Calculated properties

## silicon carbide (SiC) (space group Imm2), pressurized to 5 GPa
GW (G0W0 from HSE06) results
calculated band gap: 1.44 eV
experiment: SiC (phase not stated) at ambient pressure: band gap 3.2 eV

## LiTlS (space group P3m1)
SCAN+rVV10 results
calculated band gap: 1.11 eV

## Sr4CdHgAs4 (space group Cm), +1% (001) biaxial strain
DD-RSH-CAM+SOC results
calculated band gap: 0.86 eV

## ScInSe2 (space group P63/mmc), -2% (0001) biaxial strain
HSE06 hybrid DFT results
calculated band gap: 0.54 eV

## Hg3SSe2 (space group Imm2), on the lattice of Cd3SSe2
HSE06 hybrid DFT results
calculated band gap: 0.00 eV

## RuB2-type osmium diboride, -2% (001) biaxial strain
rev-vdW-DF2 results
calculated band gap: 0.00 eV
experiment: unstrained OsB2 (Pmmn): band gap 0 eV (a metal, no gap)

## gold(I) chloride (AuCl) (space group I41/amd), (001) plane strained biaxially by +3%, remaining dimensions unchanged
HSE06@PBE results
calculated band gap: 2.79 eV

## Y3Sc3RhSi2 (space group P-62m)
HSE06 hybrid DFT results
calculated band gap: 0.00 eV